Simulation summary

crystal	space group	method	volume per atom [Å³ per atom]	experiment
α-GeTe	R3m	optB88-vdW	29	GeTe (Fm-3m): volume 27.27 Å³/atom (diffraction)
BaTaS3	P63/mmc	DFT-PBE	24	volume 23.31 Å³/atom (diffraction)